As measured, unstrained FeNaO2 (β, Pna21) has an ordered moment of 4.2 μB (for Fe, 290 K). According to r2SCAN, monoclinic FeNaO$_2$ in No. 12 ((001) biaxial strain, ε = -1%) has a largest spin moment on one atom of 4.051 μB.
Measurements on GaN (Fm-3m) find a bulk modulus of 208 GPa (rock salt, high-pressure phase, bulk sample, high-pressure X-ray diffraction). At the PBEsol level, NaCl-type GaN shows a bulk modulus of 232 GPa.
At the PBEsol+D3(BJ) level, monoclinic Al$_4$B$_3$P$_7$ in No. 8 (remark: doubtful) shows a mean electron effective mass of 0.35 m_e.
According to PBEsol, orthorhombic NbAlO$_4$ in No. 60 ((001) biaxial strain, ε = -1.2%) has an energy relative to the unstrained cell of 3.727 meV/atom and a mean in-plane stress, positive in tension of -5.033 GPa.
In the lab, unstrained AlN (wurtzite, P63mc) shows a band gap of 6.2 eV (300 K, direct). According to revPBE+D3(BJ), wurtzite AlN in No. 186 (+3% strain applied along the [11$\bar{2}$0] axis) has a calculated smallest direct gap of 4.261 eV.
According to HSE06@PBE, monoclinic Al$_2$Ga$_3$InP$_6$ in No. 6 has a calculated smallest direct gap of 2.243 eV.
According to PBEsol, orthorhombic ordered W$_{0.5}$Mo$_{0.5}$ in No. 65 (remark: doubtful: it includes the strain energy of another functional's geometry) has a formation energy of 0.00 eV/atom.
When Sc (P63/mmc) is measured, the volume is 24.81 Å³/atom (diffraction). At the r²SCAN+rVV10 level, hcp Sc in No. 194 shows a volume of 24.7 Å³/atom.
At the PBE level, a sheet of SnPtSe4 (remark: doubtful) shows a mean electron effective mass of 0.45 m_e.
At the PBEsol level, α-Sn$_2$P$_2$O$_7$ in No. 14 ((001) biaxial strain, ε = -1.5%) shows an energy relative to the unstrained cell of 2.370 meV/atom and a mean in-plane stress, positive in tension of -1.326 GPa.
At the LDA level, trigonal SnSi$_2$ in No. 164 shows a density of states within about 0.2 eV of the Fermi level of 0.289 states/eV per atom.
As measured, As (R-3m) has a Young's modulus of 75.8 GPa. According to LDA, simple cubic As has a density of states within about 0.2 eV of the Fermi level of 0.416 states/eV per atom, a mean Fermi velocity of 16.22 10⁵ m/s, a shear modulus (Hill average) of 41.31 GPa, a Young's modulus (Hill average) of 107.3 GPa, an elastic constant C11 of 203.7 GPa and an elastic constant C12 of 31.19 GPa.